[MACE-MPA-0+D3(BJ) (machine-learned potential)] Ag2CdSiS3Se (space group Cm): mean atomic volume = 23 Å³/atom
[r²SCAN+D3(BJ)] rhombohedral dibismuth tritelluride: mean atomic volume = 35 Å³/atom; vs experiment: volume = 33.87 Å³/atom (diffraction)
[PBEsol] Sc6As2SeS (space group Pm): mean atomic volume = 20 Å³/atom
[HSE06] Bi3C2PbSc8 (space group Amm2): mean atomic volume = 22 Å³/atom
[r2SCAN] HfN5Ti2V2 (space group I4/mmm): mean atomic volume = 10 Å³/atom
[PBEsol] ClI2Li3 (space group Imm2): mean atomic volume = 27 Å³/atom
[r²SCAN+rVV10] Hf5NbRu4 (space group P4/mmm): mean atomic volume = 17 Å³/atom
[PBEsol] IrMnRu4 (space group Pm): mean atomic volume = 13 Å³/atom